1. Pd2NiSn [P4/mmm]: DFT (PBEsol) mean Fermi velocity ⟨v_F⟩ 1.751 10⁵ m/s, shear modulus (VRH average) 73.08 GPa, isotropic Young's modulus in the Voigt–Reuss–Hill (VRH) scheme 193.2 GPa, elastic stiffness constant C11 250.0 GPa, elastic stiffness constant C12 148.8 GPa, elastic stiffness constant C13 142.4 GPa
2. HfWB2 [Amm2]: DFT (PBEsol) (remark: doubtful) mean Fermi velocity ⟨v_F⟩ 4.847 10⁵ m/s
3. tetragonal Cu2AuSn [P4/mmm]: DFT (r2SCAN) (remark: doubtful) mean Fermi velocity ⟨v_F⟩ 11.24 10⁵ m/s
4. tetragonal Sc2ZrPd [P4/mmm], ε_biax = +0.5% in the (001) plane: LAK mean Fermi velocity ⟨v_F⟩ 3.092 10⁵ m/s
5. monoclinic SeTe [C2/m]: r2SCAN+D4 (remark: doubtful) mean Fermi velocity ⟨v_F⟩ 6.981 10⁵ m/s
6. Au3Cu [Pm-3m]: optB88-vdW mean Fermi velocity ⟨v_F⟩ 8.483 10⁵ m/s
7. tetragonal MgAg2Sn [P4/mmm]: HISS (remark: doubtful) mean Fermi velocity ⟨v_F⟩ 12.14 10⁵ m/s
8. tetragonal ordered EuS0.5Te0.5 [P4/mmm], uniaxial [100] strain of +1%: DFT (r2SCAN) mean Fermi velocity ⟨v_F⟩ 0.431 10⁵ m/s, spin polarization ratio near the Fermi energy 99.15 %, highest spin magnetic moment among all atomic sites 6.553 μ_B, E_strained − E_unstrained 0.528 meV per atom, longitudinal stress in uniaxial tension (+) or compression (−) 0.667 GPa
9. L12 Fe3Pt, uniaxial [110] strain of +1.5%: DFT (r2SCAN) mean Fermi velocity ⟨v_F⟩ 3.970 10⁵ m/s, spin polarization ratio near the Fermi energy -65.59 %, highest spin magnetic moment among all atomic sites 3.068 μ_B, longitudinal stress in uniaxial tension (+) or compression (−) -5.210 GPa [measured: unstrained Fe3Pt (Pm-3m): ordered moment 2.7 μB (for Fe)]
10. tetragonal MgGa2 [I4/mmm]: OFR2 (remark: doubtful) mean Fermi velocity ⟨v_F⟩ 10.94 10⁵ m/s
11. BaIn3 [Pm-3m]: DFT (PBEsol) (remark: doubtful) mean Fermi velocity ⟨v_F⟩ 6.708 10⁵ m/s
12. cubic CoNiAl2 [Fm-3m]: AM05 (remark: doubtful) mean Fermi velocity ⟨v_F⟩ 3.643 10⁵ m/s
13. InBi [P-6m2], +2% uniaxial strain along [0001]: r2SCAN+D3(BJ) mean Fermi velocity ⟨v_F⟩ 10.12 10⁵ m/s
14. NbZrInAl [P4mm]: DFT (PBEsol) (remark: doubtful) mean Fermi velocity ⟨v_F⟩ 4.136 10⁵ m/s
15. WNiCoCu [F-43m], on the lattice of WRhCoCu: WC mean Fermi velocity ⟨v_F⟩ 2.257 10⁵ m/s, spin polarization ratio near the Fermi energy -18.76 %
16. tetragonal AgCu [P4/mmm], uniaxial [100] strain of -2%: LAK (remark: doubtful) mean Fermi velocity ⟨v_F⟩ 12.43 10⁵ m/s
17. Ag2CuSn [P3m1]: LAK (remark: doubtful) mean Fermi velocity ⟨v_F⟩ 9.413 10⁵ m/s
18. TiSn [P63/mmc]: DFT (PBEsol) (remark: doubtful) mean Fermi velocity ⟨v_F⟩ 2.815 10⁵ m/s
19. CsCl-type iron monosilicide, uniaxial [001] strain of -1%: DFT (LDA) (remark: doubtful) mean Fermi velocity ⟨v_F⟩ 1.779 10⁵ m/s
20. AuPdIn2 [P3m1]: DFT (PBEsol) (remark: doubtful) mean Fermi velocity ⟨v_F⟩ 7.141 10⁵ m/s
21. cubic TiIr [Pm-3m], 12 GPa: DFT (r2SCAN) (remark: doubtful) mean Fermi velocity ⟨v_F⟩ 3.041 10⁵ m/s
22. tetragonal neptunium [P4/nmm]: DFT (r2SCAN) (remark: doubtful) mean Fermi velocity ⟨v_F⟩ 2.333 10⁵ m/s
23. tetragonal Ta2MnIn [P4/mmm]: DFT (PBEsol) (remark: doubtful) mean Fermi velocity ⟨v_F⟩ 3.663 10⁵ m/s
24. L12 VPd3, ε_biax = +0.5% in the (001) plane: AM05 (remark: doubtful) mean Fermi velocity ⟨v_F⟩ 2.095 10⁵ m/s